TiV2B6 (space group R-3m) by PET-OMAD-S (machine-learned potential) → volume per atom 7.9 A^3/atom
ordered Sc0.5Al0.5N (space group #156) by HSE06 → calculated energy band gap 4.40 eV
antifluorite rubidium sulfide, +2.4% biaxial strain in the (110) plane, other dimensions held by PET-OMat-S (machine-learned potential) → strain energy E_s 4.998 meV per atom, avg. in-plane stress (+ = tension) 0.776 GPa
TiWIrAl (space group F-43m) by LDA → density of states within about 0.2 eV of the Fermi energy 0.989 states/eV per atom, Fermi velocity averaged over the Fermi surface 3.382 10⁵ m/s
w-aluminum nitride, at 20 GPa by PBEsol → unit-cell parameter a 3.035 Å, lattice parameter c 4.820 Å, volumetric mass density 3.540 g cm⁻³, avg. NN distance r_NN 1.839 Å, shortest bond length from Al to its first coordination sphere 1.839 Å, maximum distance from Al to its first-shell neighbors 1.852 Å [measured: AlN (2H, P63mc) at ambient pressure: density = 3.26 g/cm³; AlN (P63mc) at ambient pressure: a = 3.11, c = 4.98 Å (bulk)]
HfTaNbN3 (space group I4mm) by PBEsol → density of states within about 0.2 eV of the Fermi energy 0.381 states/eV per atom, G_Hill 131.2 GPa, E_Hill 345.1 GPa, elastic stiffness coefficient c11 517.9 GPa, elastic stiffness coefficient c12 326.9 GPa, elastic stiffness coefficient c13 123.1 GPa
face-centered cubic platinum by PBEsol → unit-cell parameter a 3.918 Å, volumetric mass density 21.54 g cm⁻³, avg. NN distance r_NN 2.771 Å, shortest bond length from Pt to its first coordination sphere 2.771 Å, maximum distance from Pt to its first-shell neighbors 2.771 Å [measured: a = 3.924 Å (fcc), density = 21.4 g/cm³ (at STP)]
Ni2RuGa3 (space group #164) by PBEsol → volumetric mass density 9.500 g cm⁻³, avg. NN distance r_NN 2.494 Å, unit-cell parameter a 4.118 Å, lattice parameter c 5.090 Å, average bond length from Ru to its 8 closest atoms 2.553 Å, average bond length from Ni to its 8 closest atoms 2.521 Å
BeHgS2 (space group #160) by PET-OMat-S (machine-learned potential) → bulk modulus 63 GPa
InAl2PAs2 (space group #156), -0.75% uniaxial strain along [1-100] by PBEsol → unit-cell parameter a 4.038 Å, lattice parameter c 9.983 Å, volumetric mass density 4.098 g cm⁻³, avg. NN distance r_NN 2.442 Å, shortest bond length from P to its first coordination sphere 2.375 Å, maximum distance from P to its first-shell neighbors 2.443 Å
rock-salt rubidium hydride (space group #225) by revPBE+D3(BJ) → volume per atom 27.2 A^3/atom [measured: volume = 27.35 Å³/atom (298 K, diffraction)]
6H-SiC (space group P63mc) by PBE0@PBE → calculated lowest direct bandgap 4.795 eV [measured: SiC (cubic, F-43m): smallest direct gap = 6.0 eV (300 K)]
YHf2B6 (space group #166) by PET-OMAD-S (machine-learned potential) → v_t (polycrystal) 4.600 km s⁻¹, Debye temperature (elastic) 689.5 K
Nb3Al5 (space group #123) by PBE → density of states within about 0.2 eV of the Fermi energy 0.502 states/eV per atom
CsCl-type nickel monoaluminide, at 7.5 GPa by PBE → density of states within about 0.2 eV of the Fermi energy 0.408 states/eV per atom, Fermi velocity averaged over the Fermi surface 7.421 10⁵ m/s, G_Hill 82.53 GPa, E_Hill 216.4 GPa, elastic stiffness coefficient c11 242.9 GPa, elastic stiffness coefficient c12 164.5 GPa [measured: NiAl (Pm-3m) at ambient pressure: shear modulus = 71.5 GPa (polycrystal, 295 K); NiAl (B2, Pm-3m) at ambient pressure: C12 = 143 GPa (single crystal, 298 K); NiAl (Pm-3m) at ambient pressure: Young's modulus = 184 GPa (293 K), C11 = 212 GPa]
L12 TiIr3 by LDA → volume per atom 13.8 A^3/atom [measured: volume = 14.21 Å³/atom (diffraction)]
zinc-blende InP (space group F-43m), at 4 GPa by WC → volume per atom 24.0 A^3/atom [measured: InP (F-43m) at ambient pressure: volume = 25.03 Å³/atom (diffraction)]
AgAl4 (space group #87), on the lattice of CuAl4 by PBEsol → density of states within about 0.2 eV of the Fermi energy 0.340 states/eV per atom, unscreened plasma energy averaged over polarisation directions 9.528 eV, in-plane Drude plasma frequency 9.109 eV, Drude plasma energy ħω_p along the c axis 10.31 eV, directionally averaged resistivity–mean free path product 7.026 10⁻¹⁶ Ω m², ρλ figure of merit for basal-plane transport 7.805 10⁻¹⁶ Ω m²
wurtzite indium nitride, at 6 GPa by r2SCAN → volume per atom 15.0 A^3/atom [measured: InN (P63mc) at ambient pressure: volume = 15.39 Å³/atom (diffraction)]
B2 YCu, on the lattice of YAg by PBEsol → avg. NN distance r_NN 3.101 Å, mean Cu-site bond distance (CN = 8) 3.101 Å
CrB-type calcium monosilicide (space group #63) by r2SCAN → bulk resistivity at room temperature 37.4 μΩ cm [measured: resistivity = 61.8 μΩ cm (CrB type, 300 K, four-point van der Pauw)]
ordered Ga0.5Al0.5N (space group #156), +2.4% biaxial strain in the (0001) plane, other dimensions held by RPBE → calculated energy band gap 2.29 eV
WSiC2 (space group #115) by SevenNet-0 (machine-learned potential) → volume per atom 11.5 A^3/atom
α-Sn (space group Fd-3m), at 2 GPa by PBEsol → ν_H 0.312, longitudinal wave velocity of the polycrystalline aggregate 3.697 km s⁻¹, v_t (polycrystal) 1.931 km s⁻¹, Debye temperature (elastic) 199.5 K [measured: Sn (I41/amd) at ambient pressure: longitudinal speed of sound = 3.32 km/s (293 K, isotropic solid), transverse speed of sound = 1670 m/s (298 K, rolled); Sn (gray, Fd-3m) at ambient pressure: Debye temperature = 210 K (calorimetric, low-temperature limit); Sn (tetragonal, I41/amd) at ambient pressure: Poisson's ratio = 0.33 (298 K)]
AlBP2 (space group P3m1), +0.5% biaxial strain in the (11-20) plane by PET-OMat-S (machine-learned potential) → strain energy E_s 0.653 meV per atom, avg. in-plane stress (+ = tension) 1.301 GPa
V3N (space group #182), on the lattice of Ni3N by PBE → density of states within about 0.2 eV of the Fermi energy 1.079 states/eV per atom
CsK3F4 (space group Pm-3m) by PBE → conduction-band effective mass 0.52 mₑ
fluorite-type SrCl2 (space group Fm-3m), +1% biaxial strain in the (110) plane by PET-MAD-S 1.6 (machine-learned potential) → strain energy E_s 0.989 meV per atom, avg. in-plane stress (+ = tension) 0.546 GPa
MoCu2Al (space group F-43m) by WC → magnetic moment 0.14 Bohr magnetons per atom
TaMo (space group #221) by PBEsol+SOC → density of states within about 0.2 eV of the Fermi energy 0.560 states/eV per atom
cubic boron phosphide, +3.38% shear strain between [110] and [001] by revPBE → conduction-band effective mass 0.33 mₑ [measured: unstrained BP (zincblende, F-43m): electron mass = 0.67 m_e (300 K)]
RhNiAg2 (space group #123) by r2SCAN → magnetic moment 0.35 Bohr magnetons per atom